Within DFT-LDA, Cr2Se3 (chromium selenide) (R-3, No. 148) is found to have a DOS near EF (about ±0.2 eV) of 0.191 states/eV per atom and a largest local magnetic moment (spin contribution) of 2.434 μB. Measurements on Cr2Se3 (R-3) find an ordered moment of 2.6 μB (for Cr, 6.5 K, quoted from the magnetic structure study of Adachi et al.).
Within DFT (PBE), Y2HfNb (Pmm2) is found to have a DOS near EF (about ±0.2 eV) of 1.208 states/eV per atom and an average band velocity magnitude at EF of 2.562 10⁵ m/s.